First-principles data

compound	symmetry	system	theory	remark	theoretical minimum direct energy gap [eV]	lab value
SnSi₃Ge₄	Cm, monoclinic	-	GFN1-xTB (tight binding)	doubtful: the gap is so narrow that the bands may be crossed or inverted	0.179	-
BiNbBr₈	C2/m, monoclinic	-	PBE+D3(BJ)	-	0.401	-
PbCdSeTe	R3m	-	GGA-PBE	doubtful: the gap is so narrow that the bands may be crossed or inverted	0.867	-
In₃GaSe₃S	P3m1, trigonal	-	HSEsol	-	1.227	-
YbMg₂Sb₂	P3̄m1, trigonal	-	HSEsol	4f levels left out	2.000	-
wurtzite GaN	P63mc	+1.6% biaxial strain in the (10-10) plane	r²SCAN	-	1.833	unstrained GaN (P63mc): band gap 3.39 eV (bulk)
fluorite MgF2	Fm-3m	-2% uniaxial strain along [110]	PBE0@PBE	-	9.760	unstrained MgF2 (P42/mnm): optical gap 11.8 eV (single crystal, approximate one-photon absorption edge)
In3Ga2AlP6	C222	on the lattice of In3Ga2AlAs6	HSE06+D3(BJ)-ATM	-	1.340	-
beta-Y₂Si₂O₇	C2/m, monoclinic	-	GGA-PBEsol	-	4.744	-
brookite (TiO₂)	-	uniaxial ε_[010] = -1.5%, ε_⊥ = 0	PBE+U	-	2.650	unstrained TiO2 (brookite, Pbca): band gap 3.2 eV
Sc₃AlN₄	R3̄m, rhombohedral	-	GGA-PBE	-	1.488	-
CaH₂	Fm3̄m, cubic	-	r²SCAN	-	3.560	-
ZnSnO₃	R32, rhombohedral	-2% equibiaxial strain in (0001)	HSE06@PBE	-	3.146	unstrained ZnSnO3 (R-3): optical gap 3.7 eV (at an unstated temperature, by optical absorption)
Y₂InN₃	P3̄m1, trigonal	-	HSEsol	-	3.012	-
WSe₂	-	free-standing 2D crystal, under an in-plane biaxial strain of -0.5%	HSE03	-	1.908	-
W₂S₃Se	P2₁/m, monoclinic	-	r2SCAN+D3(BJ)	-	1.617	-
WMoS3Se	P3m1	-3% uniaxial strain along [0001]	r²SCAN	-	1.183	-
W₂SeTe₃	P3m1, trigonal	-2.4% (0001) biaxial strain, out-of-plane dimension fixed	LDA	-	1.087	-
α-BiI	-	starting from C2/m structure 2	r2SCAN+D3(BJ)	-	0.762	band gap 0.17 eV (roughly, a direct gap, at 80 K, by angle-resolved photoemission, on a single crystal)
CsCaBr₃	P6₃/mmc, hexagonal	-	r²SCAN	-	4.814	-
Li8SrCaB4O12	P2/m	+1.5% shear strain between [001] and [010]	HSE06@PBE	-	6.255	-
Mg₄PdO₆	R3̄c, rhombohedral	-	GGA-PBEsol	-	1.934	-
A-La₂O₃	-	uniaxial strain ε = +0.75% along [11̄00]	HSE06@PBE	-	5.783	La2O3 (C-form, Ia-3): optical gap 5.6 eV (film, onset of strong absorption, UV absorption edge)
ScInN2	R-3m	-0.75% biaxial strain in the (0001) plane	GGA-PBE	-	2.648	-